Crystal	Space group	System	Method	Remark	Theoretical band gap [eV]	lab value
trigonal WMoS2Se2	P3m1	-	HSE06@PBE	doubtful: the step to a band edge, which was taken from another method's bands, may not hold here	0.60	WMoS2Se2 (alloy, P63/mmc): optical gap = 1.74 eV (nanostructure, UV-Vis absorbance)
ScInY2O6	R3	-2% biaxial strain in the (10-10) plane	DFT-PBEsol	-	3.82	-
Zn4SSe2Te	I-4	+0.75% uniaxial strain along [100]	HSE06@PBE	-	2.05	-
orthorhombic BiOI	Pnma	-	HSE06@PBE	-	2.82	BiOI (matlockite, P4/nmm): band gap = 1.7 eV (indirect, approximate value)
tetragonal CuInO2	P4mm	6 GPa	WC	-	0.00	-
hexagonal Na2SrSnO4	P-6m2	under uniaxial strain of +1.6% in the [0001] direction	GW (G₀W₀@PBE)	-	1.93	-
rhombohedral ordered Ge0.5Si2.5N4	R-3m	-	RPBE	-	2.53	-
antifluorite Li2Se	-	-	GW (G₀W₀@PBE)	-	4.49	-
monoclinic GeCO4	Cc	-	RPBE	-	3.62	-
rutile GeO2	P42/mnm	-3% biaxial strain in (001), no Poisson relaxation	GW (G₀W₀@PBE)	-	3.99	unstrained GeO2 (rutile, P42/mnm): optical gap = 5.35 eV (direct-allowed transition)
AlB2-type LuB2	-	-	DFT-r2SCAN	-	0.00	-
MgCd2SnO4	Amm2	-	DFT-PBE	-	0.86	-